{"compound": "Na2La2Ag(BO3)3", "space_group": "Ima2", "method": "hybrid DFT (HSE06)", "calculated E_gap [eV]": 3.97}
{"compound": "K2Ba3Hf2O5ClF5", "space_group": "P4mm", "method": "r2SCAN+rVV10", "remark": "or more", "heaviest principal electron mass [m_0]": 50, "largest principal effective mass of holes [m_0]": 50}
{"compound": "KNbF6", "space_group": "Fm-3m", "method": "DFT (PBEsol)", "mass per unit volume [g/cm³]": 2.17, "E_hull (compound itself excluded from the hull) [meV per atom]": -47}
{"compound": "ErAuO2", "space_group": "R-3m", "method": "DFT (r2SCAN)", "mass per unit volume [g/cm³]": 10.31, "E_hull (compound itself excluded from the hull) [meV per atom]": 64}
{"compound": "Ag15AuHg3In5", "space_group": "C2/m", "method": "DFT (r2SCAN)", "net spin moment [μB per atom]": 0.00}
{"compound": "K2Si4O9", "space_group": "P63/m", "method": "hybrid DFT (HSE06)", "calculated E_gap [eV]": 6.73}
{"compound": "Gd2VO2Se2", "space_group": "R-3m", "method": "hybrid DFT (HSE06)", "calculated E_gap [eV]": 2.59}
{"compound": "Ba3NiC6", "space_group": "P63/m", "method": "hybrid DFT (HSE06)", "calculated E_gap [eV]": 1.27}
{"compound": "W3Te2Se4", "space_group": "C2/m", "method": "DFT (r2SCAN)", "mass per unit volume [g/cm³]": 8.34, "E_hull (compound itself excluded from the hull) [meV per atom]": 46, "cohesive energy [eV atom⁻¹]": 4.69, "DOS(E_F) [per eV per atom]": 0.17}
{"compound": "Pd(SeO3)2", "space_group": "P21/c", "method": "r2SCAN+rVV10", "formation energy per atom [eV atom⁻¹]": -0.69}
{"compound": "K2Pd3SnSe6", "space_group": "R-3m", "method": "DFT (r2SCAN)", "net spin moment [μB per atom]": 0.00}
{"compound": "LiFeO2", "space_group": "C2/m", "method": "hybrid DFT (HSE06)", "formation energy per atom [eV atom⁻¹]": -1.89, "expt.": "LiFeO2 (alloy, Fm-3m): formation enthalpy -750.7 kJ/mol (solution calorimetry)"}
{"compound": "RuOsTe4", "space_group": "P21/c", "system": "(10-1) slab", "method": "r2SCAN+rVV10", "electron work function [eV]": 4.78}
{"compound": "La2TaVO6", "space_group": "P21/c", "method": "DFT (r2SCAN)", "mass per unit volume [g/cm³]": 7.79, "E_hull (compound itself excluded from the hull) [meV per atom]": 68, "cohesive energy [eV atom⁻¹]": 6.99}
{"compound": "PbTcO3", "space_group": "C2221", "method": "DFT (r2SCAN)", "remark": "with spin-orbit coupling", "E_hull (compound itself excluded from the hull) [meV per atom]": 72}
{"compound": "Na4Mg4RuBi3", "space_group": "P-1", "system": "(100) surface", "method": "DFT (r2SCAN)", "ΔE_ads of undissociated CH4 at the r²SCAN level [eV]": -0.09}
{"compound": "CsBaTaO4", "space_group": "P4/nmm", "method": "r2SCAN+rVV10", "volume per atom [A^3/atom]": 17.0}
{"compound": "MnRhBi3", "space_group": "Cmmm", "method": "r2SCAN+rVV10", "largest site-resolved magnetic moment [μB]": 4.21, "μ_0M_s [T]": 0.00, "magnitude of the spin polarization at the Fermi level [%]": 0.00, "energy change from FM to the most stable non-FM ordering [meV per magnetic atom]": -25}
{"compound": "Bi2Ti5O13", "space_group": "P-1", "method": "the study of doping limits (r2SCAN+rVV10, against HSE06's band edges)", "p-type pinning level E_pin − E_VBM [eV]": 1.56, "upper limit of the Fermi level under n-type doping, measured down from the CBM [eV]": 0.39}
{"compound": "Pt4Ag3Au5", "space_group": "P-62m", "method": "DFT (r2SCAN)", "mass per unit volume [g/cm³]": 17.39, "E_hull (compound itself excluded from the hull) [meV per atom]": 48, "cohesive energy [eV atom⁻¹]": 4.04, "DOS(E_F) [per eV per atom]": 0.39}
{"compound": "Nb2Re", "space_group": "P-3m1", "system": "(10-10) slab", "method": "DFT (r2SCAN)", "electron work function [eV]": 3.81}
{"compound": "Ni3Si2", "space_group": "Pmma", "method": "DFT (r2SCAN)", "mass per unit volume [g/cm³]": 6.69, "cohesive energy [eV atom⁻¹]": 5.11, "DOS(E_F) [per eV per atom]": 0.487, "expt.": "Ni3Si2 (orthorhombic, Cmc21): density 6.71 g/cm³ (calculated from X-ray lattice constants)"}
{"compound": "GaAl2RhO6", "space_group": "R3", "system": "ion: Cu, by: interstitial, directions: 1", "method": "HSE06 (on a learned potential's structures, which DFT didn't relax again where its forces were small, with any size correction from that potential's own relaxations, and in HSE06's lattice)", "HSE06 migration barrier of interstitial Cu along the lowest-energy path [eV]": 1.53}
{"compound": "Mg7O6F2", "space_group": "P-3m1", "method": "DFT (r2SCAN)", "bulk modulus B [GPa]": 74}
{"compound": "bcc Ta", "method": "DFT (r2SCAN)", "net spin moment [μB per atom]": 0.00}
{"compound": "Na2PtCuSn2", "space_group": "P21/c", "system": "(011) slab", "method": "RPBE", "ΔE_H (RPBE) [eV]": -0.15, "adsorption energy of OH calculated with the RPBE functional [eV]": -0.41, "RPBE-calculated ΔE_ads(H) − ΔE_ads(OH) [eV]": 0.26}
{"compound": "Ba4Ag3Si20", "space_group": "R3c", "system": "(12-32) slab", "method": "DFT (r2SCAN)", "surface energy per unit area [J/m²]": 0.90}
{"compound": "Mg3Pt17Ga4", "space_group": "I4/mmm", "method": "DFT (r2SCAN)", "mass per unit volume [g/cm³]": 16.89, "E_hull (compound itself excluded from the hull) [meV per atom]": 35, "cohesive energy [eV atom⁻¹]": 5.28, "DOS(E_F) [per eV per atom]": 0.68}
{"compound": "CsAsF6", "space_group": "R-3m", "method": "DFT (r2SCAN)", "formation energy per atom [eV atom⁻¹]": -2.66}
{"compound": "Ti8O13", "space_group": "R-3", "system": "(11-23) slab", "method": "r2SCAN+U", "adsorption energy of H2O at a cation site [eV]": -0.98, "adsorption energy of NH3 at a cation site [eV]": -1.18, "adsorption energy difference (H2O minus NH3) at a metal or metalloid cation site [eV]": 0.20}
{"compound": "Ag3Ge5As6", "space_group": "I-4", "method": "DFT (r2SCAN)", "volume per atom [A^3/atom]": 22.0}
{"compound": "Ba2GaNbO6", "space_group": "Fm-3m", "method": "DFT (r2SCAN)", "volume per atom [A^3/atom]": 13.1}